Compound & Space group & Case & Theory & Remark & Result & measured \\
\hline
Mg2TiGeO6 & R3 & +1.5% isotropic strain within the (0001) plane & PBE0 & - & computed minimum vertical band gap 5.725 eV & - \\
MnFeP2 & Cc & - & DFT (PBEsol) & - & cell volume per atom 11 A^3/atom & - \\
In2BAlN4 & I-4 & -2% isotropic strain within the (001) plane & DFT (PBEsol) & - & εzz (z normal to the (001) plane) 2.405 % & - \\
MnCo7 & P4/mmm & -1% isotropic strain within the (110) plane & MEAM (force field) & - & cell volume per atom 11 A^3/atom & - \\
FeMn2CSn & P4/mmm & - & r2SCAN meta-GGA & - & net spin moment 1.8 μB per atom & - \\
ZrCr4In8 & Fmm2 & - & DFT (PBE) & - & largest atomic spin magnetic moment 3.140 μ_B & - \\
TlAl2P3 & I-4m2 & - & DFT-LDA & - & B0 79 GPa & - \\
GeSi3 & P-4m2 & (100) plane strained biaxially by +3.6%, remaining dimensions unchanged & PET-OMAD-S (machine-learned potential) & without LO-TO splitting & highest-frequency Γ mode without LO–TO splitting 452 cm⁻¹ & Si0.75Ge0.25 (diamond-type random alloy, Fd-3m): highest zone-centre phonon 502 cm⁻¹ (film, 300 K, Raman scattering) \\
InSc2AlO6 & R3 & +0.5% isotropic strain within the (0001) plane & HSE06 hybrid DFT & - & computed minimum vertical band gap 5.436 eV & - \\
Fe6PtNi & P4/mmm & - & SevenNet-0 (machine-learned potential) & doubtful: it relaxed to a cell whose proportions differ from the given one's by over 8% & cell volume per atom 12 A^3/atom & - \\
BAl2N3 & Immm & - & DFT (PBEsol) & - & computed minimum vertical band gap 3.553 eV & - \\
HfZr3S8 & I-42m & - & SevenNet-0 (machine-learned potential) & - & Voigt–Reuss–Hill shear modulus 18.53 GPa; isotropic Young's modulus in the Voigt–Reuss–Hill (VRH) scheme 52.76 GPa; elastic stiffness constant C11 199.2 GPa; elastic stiffness constant C12 88.64 GPa; elastic stiffness constant C13 79.63 GPa; elastic stiffness constant C33 154.6 GPa & - \\
Pb2Sn2S3Se & Pm & - & DFT (PBEsol) & - & cell volume per atom 25 A^3/atom & - \\
HfCoNiSi2 & C2 & - & DFT (PBEsol) & - & computed energy band gap 0.0 eV & - \\
Co3NiSi4 & R3 & -1% biaxial strain in the (11-20) plane & DFT (PBEsol) & - & cell volume per atom 11 A^3/atom & - \\
HfTaTi2Si4 & Pmmm & - & DFT-LDA & - & electronic density of states near the Fermi level (within about 0.2 eV) 0.559 states/eV per atom & - \\
TaCd3 & Pm-3m & -0.5% isotropic strain within the (001) plane & r2SCAN meta-GGA & - & electronic density of states near the Fermi level (within about 0.2 eV) 0.350 states/eV per atom; ⟨vF⟩ 5.581 10⁵ m/s; strain energy 0.586 meV atom⁻¹; mean in-plane stress σ∥ (positive = tensile) -0.815 GPa & - \\
GaVC2 & P3m1 & +1.2% isotropic strain within the (0001) plane & PET-MAD-S 1.6 (machine-learned potential) & - & cell volume per atom 12 A^3/atom & - \\
Sn5Si & P3m1 & - & DFT (PBE) & - & cell volume per atom 34 A^3/atom & - \\
rock-salt BaSe & - & - & r2SCAN meta-GGA & - & cell volume per atom 37 A^3/atom & volume 35.94 Å³/atom (diffraction) \\
ScInO3 & R32 & +3% isotropic strain within the (0001) plane & optB86b-vdW & - & electron effective mass m* 0.34 m_e & - \\
ReSTe & P63mc & - & vdW-DF & - & cell volume per atom 23 A^3/atom & ReSTe (F-43m): volume 21.11 Å³/atom (296 K, diffraction) \\
SnSb2Se2Te2 & - & two-dimensional structure, εxx = +3.2%, other strain components zero, x ∥ shortest lattice vector & DFT-LDA & doubtful & work function 4.9 eV & - \\
Hf2Zr4C3N3 & C2/m & -1.2% isotropic strain within the (100) plane & PET-OMAD-S (machine-learned potential) & - & cell volume per atom 12 A^3/atom & - \\